Compound  Symmetry  Case  Method  Remark  Result  experimental value
MnAl2Ga  P63/mmc  spins up-up-down-down  DFT-PBEsol  -  a 4.114 angstrom; unit-cell edge length c 7.911 angstrom; density ρ 5.116 g/cm^3; mean nearest-neighbour distance 2.477 angstrom  -
monoclinic Ba2Ge2AsP3  C2  uniaxial strain ε = +0.8% along [001]  hybrid DFT (HSE06)  -  theoretical band gap E_g 1.05 eV  -
hexagonal Ba2Cu2PAs  P-6m2  -  OFR2  -  volume 23.5 Å³ per atom  -
rhombohedral Mo6Ru7  R-3m  -  PET-OMat-S (machine-learned potential)  -  compression modulus 262 GPa  -
orthorhombic ordered Ga0.5Al0.5N  Pca2_1  -  DFT-PBEsol  -  theoretical band gap E_g 2.99 eV  -
tetragonal SnSi4CGe4  I-4m2  -  BEEF-vdW  -  DOS within ~0.2 eV of E_F 0.156 states/eV per atom  -
monoclinic Be2CdSe3  Cc  -  hybrid DFT (HSE06)  -  volume 20.4 Å³ per atom  -
monoclinic YLuCd2P2O2  P2/m  -  MACE-MPA-0+D3(BJ) (machine-learned potential)  -  volume 17.8 Å³ per atom  -
CaLaPTe  R3m  -  DFT (r2SCAN)  -  θ_D^el 285.1 K  -
triclinic C22H24S4  P-1  -  rVV10  doubtful  CBM effective mass 9.20 mₑ  -
Ba2FeH6  Fm-3m  -  hybrid DFT (HSE06)  -  heat of formation -0.51 eV per atom  -
tetragonal Pd5PbAs  P4/mmm  (001) plane strained biaxially by -0.8%  DFT (LDA)  -  avg. in-plane stress (+ = tension) -1.795 GPa  -
rhombohedral LuCuAl4Ge2  R-3m  -  DFT-PBEsol  -  volume 18.1 Å³ per atom  -
orthorhombic SrCuZnAs2  F222  chemically ordered, F222  vdW-DF2  -  DOS within ~0.4 eV of E_F 0.369 states/eV per atom  -
triclinic C2H8ClN5O  P-1  under an applied pressure of 2 GPa  r2SCAN+D3(BJ)  -  theoretical E_g^dir 4.742 eV  -
orthorhombic Mg2Zn3S2Se3  Imm2  (010) plane strained biaxially by +2%  DFT-PBEsol  -  hole effective mass (harmonic mean over directions) 0.396 mₑ; strain energy E_s 6.132 meV per atom; avg. in-plane stress (+ = tension) 2.172 GPa  -
cubic La2NiCu  Fm-3m  -  vdW-DF2  doubtful: it includes the strain energy of another functional's geometry  total energy with respect to the P21/m structure 88.71 meV per atom  -
monoclinic Hf3Si2GeN8  Cm  under an applied pressure of 10 GPa  hybrid DFT (HSE06)  -  CBM effective mass 0.28 mₑ  -
tetragonal Cu9In2Ge  P4/mmm  -  MACE-MPA-0 (machine-learned potential)  -  lowest q = 0 optical phonon frequency ν_opt (minus sign if imaginary) 64.82 1/cm  -
monoclinic Zr2V2S7Se  Cm  keeping the Zr2Sn2S7Se lattice  hybrid DFT (HSE06)  -  largest atomic spin magnetic moment 1.356 Bohr magnetons  -
orthorhombic Nb3Ru5Ir4  Pmmm  keeping the Nb3Ru5Co4 lattice  DFT (LDA)  -  DOS within ~0.4 eV of E_F 0.728 states/eV per atom  -
tetragonal Ti5WV4  P4/mmm  under an applied pressure of 4 GPa  DFT (r2SCAN)  -  compression modulus 165 GPa  -
In2S2Te  R3m  -  r2SCAN+D3(BJ)  -  volume 25.2 Å³ per atom  -
trigonal In5Ga3Te4Se4  P3m1  (0001) plane strained biaxially by -1.5%  HSE06+D3  -  theoretical E_g^dir 0.897 eV; strain energy E_s 4.188 meV per atom; avg. in-plane stress (+ = tension) -1.359 GPa  -
tetragonal hafnium orthosilicate  I4_1/amd  uniaxial strain ε = -0.5% along [001]  GAM  -  volume 10.9 Å³ per atom  unstrained HfSiO4 (I41/amd): volume 10.73 Å³/atom (diffraction)
orthorhombic Cs3RbIr2Cl2Br10  Pmm2  -  DFT (LDA)  doubtful: the smearing may have much effect on the result  magnetization M 0.05 μB per atom  -
CrO  P42/mmc  -  r2SCAN+rVV10  not the ground state  DOS within ~0.2 eV of E_F 0.273 states/eV per atom; ⟨v_F⟩ 4.861 10⁵ m/s; spin polarisation near the Fermi level -33.05 %; largest atomic spin magnetic moment 3.218 Bohr magnetons  -
tetragonal B2AsN  P-4m2  -  MACE-MPA-0 (machine-learned potential)  doubtful: it relaxed to a cell whose proportions differ from the given one's by over 8%  isotropic shear modulus μ (Hill approximation) 141.6 GPa; Young's modulus (Voigt–Reuss–Hill average) 356.4 GPa; c11 359.6 GPa; c12 142.3 GPa; c13 194.7 GPa; c33 477.3 GPa  -
tetragonal YScZnIn  P4_2/mmc  -  DFT-PBEsol  -  volume 22.0 Å³ per atom  -
tetragonal Cs2TiClBr5  I4mm  -  DFT (LDA)  doubtful  CBM effective mass 1.96 mₑ  -
tetragonal CIN  P4/nmm  keeping the CBrN lattice  HSE06+D3  -  theoretical E_g^dir 5.737 eV; hole effective mass (harmonic mean over directions) 1.393 mₑ  -
CsPdO6I  P312  -  DFT (r2SCAN)  -  CBM effective mass 2.13 mₑ  -